Cs2SiH6 (space group Fm-3m) by MACE-MPA-0 (machine-learned potential) => cell volume per atom 17.7 Å3/atom
Mg3Zn2S5 (space group I-4m2) by r2SCAN meta-GGA => cell volume per atom 21.4 Å3/atom
MnZnSe2 (space group P-4m2) by optB86b-vdW (remark: not the ground state) => cell volume per atom 22.9 Å3/atom
Zr2C (space group P42/mnm) by DFT-LDA => cell volume per atom 16.3 Å3/atom
CdTe, uniaxial strain ε = +1.6% along [110] by r2SCAN meta-GGA => cell volume per atom 35.4 Å3/atom; vs lab value: unstrained CdTe (F-43m): volume 34.01 Å³/atom (diffraction)
AgBaAs (space group P-6m2) by PET-OMAD-S (machine-learned potential) => cell volume per atom 27.1 Å3/atom; vs lab value: AgBaAs (P63/mmc): volume 27.32 Å³/atom (diffraction)
TeBiBr (space group P3m1) by HSE06+D3(BJ) => cell volume per atom 32.8 Å3/atom
SiSn (space group P-6m2), -2% biaxial strain in the (0001) plane by PET-OMAD-S (machine-learned potential) => cell volume per atom 26.1 Å3/atom